| Compound | Space group | Case | Method | Remark | Calculated electronic band gap [eV] | expt. |
|---|---|---|---|---|---|---|
| Cu₂BaTe₂ | P-3m1 | on the lattice of SrCu2Te2 | PBEsol | doubtful: two programs disagree under PBEsol | 0.5 | - |
| Hg₃GaNi₂Co₂ | Fmmm | - | rev-vdW-DF2 | - | 0.0 | - |
| InCuCoTi | F-43m | - | HSE06 | - | 0.0 | - |
| GaCdInF₆ | P312 | - | r2SCAN | - | 3.0 | - |
| SnAlNaTe₄ | I-4 | - | SCAN0 | - | 2.8 | - |
| BaGe₂Sn₃ | P6/mmm | - | r2SCAN | - | 0.0 | - |
| PtHfSSe₃ | P3m1 | at 6 GPa | HSE06+D3(BJ) | - | 0.0 | - |
| RuZrI₆ | P31m | - | HSE06 | - | 2.3 | - |
| Sn₃Si₂ | Imm2 | - | SCAN | - | 0.0 | - |
| BiLaCa₂O₆ | C2/m | - | r²SCAN+D3(BJ)-ATM | - | 2.1 | - |
| GaAl2As3 | I-4m2 | -1% uniaxial strain along [001] | PBE0 | doubtful: the k-mesh, or the interpolation on it, may be too coarse | 2.6 | - |
| BeNaAgSiSe4 | I-4 | -1.6% uniaxial strain along [110] | HSE06 | - | 2.6 | - |
| SnGaTi₄ | P-6m2 | -1.5% biaxial strain in the (11-20) plane | PBEsol | - | 0.0 | - |
| TaTi2SiC4 | P3m1 | -2.4% uniaxial strain along [0001], other dimensions held | HSEsol | - | 0.0 | - |
| Cu₂GeSSe₂ | Cmc2₁ | +1.2% biaxial strain in the (010) plane | LDA | doubtful: the gap is so narrow that the bands may be crossed or inverted | 0.1 | - |
| ZnNiV₂Ti₂ | I-4m2 | - | HSE06 | - | 0.0 | - |
| VB₃ | R-3m | - | PBEsol | - | 0.0 | - |
| half-Heusler TiPtGe | F-43m | +0.75% uniaxial strain along [110] | GW (G0W0 from HSE06) | - | 1.4 | - |
| tetragonal SiS₂ | I-42d | -1.6% biaxial strain in the (001) plane | evGW0@r²SCAN | - | 4.7 | - |
| HfSSe | P3m1 | -4.5% biaxial strain in the (0001) plane | GW (G0W0 from r²SCAN) | - | 0.8 | - |
| CdAs₂ | I4₁22 | -1.6% uniaxial strain along [110] | TASK | - | 0.9 | unstrained CdAs2 (I4122): band gap = 1.0 eV (298 K) |
| PtMn₃ | Pm-3m | +1% biaxial strain in the (110) plane | PBEsol | doubtful | 0.0 | unstrained PtMn3 (cubic L1_2, Pm-3m): band gap = 0 eV (metallic, no gap) |
| Cd₄K₂Cs₂As₃P | Cm | - | HSE06 | - | 0.6 | - |
| AuCuF6 | R-3 | - | HSE06 | doubtful | 0.6 | - |